DFT results

compound & space group & observed & theory & atomic volume [Å³ per atom] \\
\hline
Sr(NO3)2 & Pa-3 & volume 13.29 Å³/atom (173 K, diffraction) & B3LYP & 13.8 \\
Ni12P7Yb2 & P-6 & volume 12.36 Å³/atom (diffraction) & r2SCAN+D3 & 11.9 \\
lithium metagermanate & Cmc21 & volume 10.66 Å³/atom (diffraction) & PBE0 & 10.6 \\
chalcopyrite copper aluminum selenide & - & volume 21.54 Å³/atom (diffraction) & r2SCAN+D3 & 21.3 \\
Ag2KS3Sb & P-1 & volume 24.70 Å³/atom (293 K, diffraction) & MS2 & 24.7 \\
rhodium triantimonide & Im-3 & volume 24.59 Å³/atom (diffraction) & RPBE & 26.3 \\
beta-strontium carbodiimide & - & volume 17.12 Å³/atom (293 K, diffraction) & HSE06+D3 & 16.8 \\
Au3Ho & Pmmn & volume 19.13 Å³/atom (diffraction) & vdW-DF3-opt2 & 19.4 \\
half-Heusler CoHfSb & - & - & r2SCAN+D3 & 18.0 \\
stannite Cu2ZnGeSe4 & I-42m & volume 21.73 Å³/atom (diffraction) & r2SCAN+D3 & 21.4 \\
Na2Ti2Sb2O & I4/mmm & volume 20.40 Å³/atom (diffraction) & r2SCAN+rVV10 & 20.2 \\
Sb2O3 & Fd-3m & volume 17.34 Å³/atom (diffraction) & PBE & 19.4 \\
half-Heusler MnNiSb & F-43m & volume 17.29 Å³/atom (diffraction) & revPBE & 17.6 \\
1T-vanadium(IV) selenide & P-3m1 & - & r²SCAN & 21.6 \\
cubanite (CuFe2S3) & Pnma & volume 18.68 Å³/atom (diffraction) & optB86b-vdW & 17.6 \\
rock-salt baria & - & - & HSEsol & 20.5 \\
1T-TiTe2 & P-3m1 & volume 26.76 Å³/atom (diffraction) & HSE06 & 29.3 \\
CdCs2Ge3S8 & P212121 & volume 28.32 Å³/atom (293 K, diffraction) & optB86b-vdW & 27.9 \\
hexagonal Mn5Si3 & P63/mcm & volume 12.44 Å³/atom (diffraction) & vdW-DF3-opt2 & 11.3 \\
Cr5Ge3 & I4/mcm & - & rVV10 & 13.1 \\
2H-tungsten(IV) selenide & - & volume 20.15 Å³/atom (diffraction) & revTPSS & 21.0 \\
HfMo2 & Fd-3m & volume 17.93 Å³/atom (diffraction) & RPBE & 18.4 \\
Cs2O12TeW3 & P63 & volume 16.03 Å³/atom (296 K, diffraction) & r2SCAN+rVV10 & 15.8 \\
monoclinic NaSbS2 & C2/c & NaSbS2 (P-1): volume 23.95 Å³/atom (diffraction) & optB88-vdW & 24.0 \\